Compound & Symmetry & Case & Functional & Remark & Result & measured \\
\hline
C$_{4}$N$_{5}$S$_{3}$ & #2 & at p = 2 GPa & r2SCAN+D3(BJ) & - & cell volume per atom 12.4 Å³ per atom & C4N5S3 (P-1) at ambient pressure: volume 14.26 Å³/atom (293 K, diffraction) \\
CuIn$_{2}$NaSe$_{4}$ & #39 & - & Hartree-Fock & - & onset of the high-absorption region (α ≥ 10/μm) 7.177 eV; reflectivity at 589 nm 10.25 %; real refractive index (589 nm) 1.942; extinction coefficient κ (λ = 589 nm) 0.000; real refractive index (193 nm) 2.297; extinction coefficient κ (λ = 193 nm) 0.000 & - \\
Cr6AlP & Pm-3 & - & vdW-DF-cx & - & cell volume per atom 11.4 Å³ per atom & - \\
C$_{2}$SiTi & #160 & - & vdW-DF-cx & - & computed band-gap energy 1.25 eV & - \\
Ag$_{2}$AlCu$_{9}$Ni$_{3}$ & #8 & - & DFT (PBEsol) & - & net magnetic moment μ 0.01 μB/atom & - \\
CdPb$_{3}$Te$_{4}$ & #166 & - & PET-MAD-S 1.6 (machine-learned potential) & - & E$_{form}$ -0.50 eV/atom & - \\
Y2CrTeO8 & Cmmm & - & DFT (r2SCAN) & - & net magnetic moment μ 0.17 μB/atom & - \\
Hf2MoPb & P4/mmm & - & MACE-MPA-0 (machine-learned potential) & - & C44 45.56 GPa; Poisson's ratio ν$_{H}$ in the Hill approximation 0.355; polycrystalline P-wave velocity 3.349 km s⁻¹; polycrystalline shear wave velocity 1.586 km s⁻¹; θ$_{D}$ from elastic constants 193.5 K & - \\
Ir$_{4}$LiMgSn$_{4}$ & #25 & -0.75% isotropic strain within the (001) plane & DFT (r2SCAN) & - & distance from Mg to its farthest first-shell neighbor 3.313 angstrom; ε$_{zz}$ (z normal to the (001) plane) 0.978 % & - \\
Co$_{2}$F$_{6}$Mg & #162 & - & DFT (r2SCAN) & doubtful: it relaxed to a cell whose proportions differ from the given one's by over 8% & E$_{form}$ -2.78 eV/atom & - \\
Co$_{3}$Pd & #59 & - & hybrid DFT (HSE06) & - & cell volume per atom 13.1 Å³ per atom & - \\
Ag$_{3}$Mn$_{3}$S$_{8}$V & #166 & with the lattice vectors of Ag$_{3}$Mn$_{3}$VSe$_{8}$ & HLE17 & - & average DOS within approximately ±0.4 eV of the Fermi level 0.429 states/eV per atom; degree of spin polarisation around E$_{F}$ 98.34 %; maximum site-projected spin moment 4.195 μB & - \\
CrTe2 & Pnnm & +1% biaxial strain in the (001) plane & DFT (PBEsol) & not the ground state & cell volume per atom 23.4 Å³ per atom & - \\
Mn2CrGeS6 & R3 & +4.5% uniaxial strain along [0001] & MACE-MPA-0 (machine-learned potential) & - & strain energy 7.678 meV per atom; uniaxial tensile stress (negative in compression) 3.081 GPa & - \\
NbS$_{2}$Se$_{2}$V & #164 & spins antiparallel between neighbouring (0001) planes & optB86b-vdW & - & net magnetic moment μ 0.00 μB/atom & - \\
Ag$_{3}$Al$_{5}$ & #47 & - & AM05 & - & cell volume per atom 16.4 Å³ per atom & - \\
CrFe2Ni9 & P4/mmm & - & DFT (LDA) & without LO-TO splitting & top zone-centre optical mode 296 cm-1 & - \\
Zr4Rh4SbAs3 & P-43m & - & DFT (r2SCAN) & - & harmonic average of the effective mass of holes over crystal directions 0.348 m0 & - \\
Cr3Al4 & I4/mmm & -2.4% biaxial strain in the (001) plane, other dimensions held & SCAN+rVV10 & - & average DOS within approximately ±0.2 eV of the Fermi level 0.318 states/eV per atom; degree of spin polarisation around E$_{F}$ -20.84 %; maximum site-projected spin moment 2.145 μB & - \\
MoTe$_{2}$ & - & atomically thin sheet, +3.2% in-plane biaxial strain & DFT (r2SCAN) & - & strain energy 26.16 meV per atom; average in-plane stress (tensile positive) 3.395 N/m & - \\
Cu2HgPbS2Te2 & Fmm2 & - & DFT (r2SCAN) & - & computed band-gap energy 0.00 eV & - \\
SrAuZn2Ga & I4mm & - & PBEsol+D3(BJ) & - & cell volume per atom 19.5 Å³ per atom & - \\
Mg$_{7}$Se$_{5}$Te$_{2}$ & #160 & uniaxially strained by +1% along [11-20] & PBEsol+D3 & - & computed band-gap energy 1.57 eV & - \\
MoPt$_{7}$ & #187 & - & optB86b-vdW & - & cell volume per atom 15.4 Å³ per atom & - \\
AlGaSnBi$_{2}$ & P4$_{2}$/mmc & - & AM05 & - & E$_{form}$ 0.13 eV/atom & - \\
Bi$_{2}$GeO$_{5}$ & #36 & +1.5% isotropic strain within the (001) plane & hybrid DFT (HSE06) & - & computed E$_{g}$ (direct) 3.857 eV & Bi2GeO5 (orthorhombic, Cmc21): optical gap 3.35 eV (powder, nanostructure, from absorption edge near 370 nm, nanosheet microflowers, UV-vis diffuse reflectance) \\
MgCo2B2 & I4/mmm & - & TM & - & cell volume per atom 9.5 Å³ per atom & - \\
C$_{3}$H$_{7}$NO$_{2}$S & #19 & - & HSE06+D3(BJ) & doubtful & harmonic average of the effective mass of holes over crystal directions 8.908 m0 & - \\
Co$_{3}$Cu$_{4}$Hf$_{3}$ & #156 & - & DFT (r2SCAN) & doubtful: it includes the strain energy of another functional's geometry & E$_{form}$ 0.35 eV/atom & - \\
C4H20Cl6Ir2O6 & P-1 & -1.6% biaxial strain in the (001) plane & r2SCAN+D3(BJ) & - & computed band-gap energy 2.46 eV & - \\
PtSe$_{3}$Sn & #12 & +3.6% [100]/[010] shear strain & rev-vdW-DF2 & - & effective mass of electrons 0.24 m0 & - \\
InO$_{8}$P$_{2}$Ta & #12 & - & DFT (r2SCAN) & - & onset of the high-absorption region (α ≥ 10/μm) 4.428 eV; reflectivity at 589 nm 10.04 %; real refractive index (589 nm) 1.927; extinction coefficient κ (λ = 589 nm) 0.000; real refractive index (193 nm) 1.637; extinction coefficient κ (λ = 193 nm) 0.975 & - \\